| compound | symmetry | method | remark | result | experimental value |
|---|---|---|---|---|---|
| tetragonal CuThPO | P4/nmm, tetragonal | r2SCAN | - | mass per unit volume 9.04 g cm⁻³; decomposition energy ΔE_d (compound minus competing phases) -47 meV per atom; cohesive energy E_c 6.20 eV per atom; total DOS at the Fermi energy 0.03 per eV per atom | - |
| orthorhombic bismuth oxide (Bi2O3) | P21212, orthorhombic | r2SCAN | - | computed band gap 2.6 eV | Bi2O3 (phase not stated): band gap = 2.8 eV (n-type electrode) |
| tetragonal Ge2TeS3 | I-4, tetragonal | r2SCAN | - | formation energy per atom -0.3 eV per atom | - |
| monoclinic Ga4O5F2 | C2/m, monoclinic | rev-vdW-DF2 | - | bulk modulus B 111 GPa | - |
| hexagonal PtSrSb(11-21) surface | P-6m2, hexagonal | r2SCAN | - | surface formation energy 0.8 J m-2 | - |
| Cs4AsO3 | P-3m1 | r²SCAN+rVV10 | the magnetic order is undecided | maximum local magnetic moment 0.01 Bohr magnetons; saturation magnetisation μ_0M_s 0.02 T; absolute value of the spin polarization at E_F 63 % | - |
| Mg7Ge9O24 | P1 | an optimally tuned hybrid (PBE-based, with a spin-orbit correction) | - | computed lowest direct band gap minus fundamental band gap from the optimally tuned hybrid 0.21 eV | - |
| PbO | R-3 | HSE06 | - | mean atomic volume 26 Å³ per atom | PbO (P4/nmm): volume = 19.65 Å³/atom (30 K, diffraction) |